Calculated properties

Compound, Symmetry, Case, Method, Result, expt.
Ba3Mg2Bi3, P-4m2, external pressure of 6 GPa, PBE, change in volume -20.34 %, -
cubic perovskite barium tin oxide, -, optimized from Pm-3m input geometry, PBEsol, shear modulus (Hill average) 96.65 GPa; Young's modulus (Hill average) 238.6 GPa; elastic constant C11 283.2 GPa; elastic constant C12 82.70 GPa; elastic constant C44 94.33 GPa, "shear modulus 99.9 GPa (cubic, ceramic), Young's modulus 244 GPa (powder, ultrasonic pulse-echo)"
RuIr2NbO8, Imm2, -, PBEsol, volume 10.9 Å³/atom, -
CaPd, Pm-3m, keeping the CaHg lattice, PBE, density of states within about 0.2 eV of the Fermi level 0.430 states/eV per atom, -
TaMo3S5Te3, Pm, -2.4% (001) biaxial strain, PBE+D3(BJ), lattice constant a 5.596 Å; lattice constant b 3.137 Å; lattice constant c 13.18 Å; density 7.263 g/cm³; mean distance to the nearest neighbour 2.482 Å; shortest distance from Ta to its first shell of neighbours 2.389 Å, -
InGa7P5As3, Cm, +2% uniaxial strain parallel to [010], PBE, "hole mass (harmonic mean over directions) 0.127 m_e; energy relative to the unstrained cell 2.960 meV/atom; uniaxial stress, positive in tension 2.150 GPa", -
ScGeSe2I, I-4m2, -0.8% biaxial strain in the (001) plane, PBEsol, strain normal to the (001) plane 0.562 %, -
InAuAlAs3, Cm, -, PET-OMat-S (machine-learned potential), shear modulus (Hill average) 8.34 GPa; Young's modulus (Hill average) 23.88 GPa; Poisson's ratio (Hill average) 0.432; longitudinal speed of sound in a polycrystal 3.411 km/s; transverse speed of sound in a polycrystal 1.179 km/s; elastic Debye temperature 134.7 K, -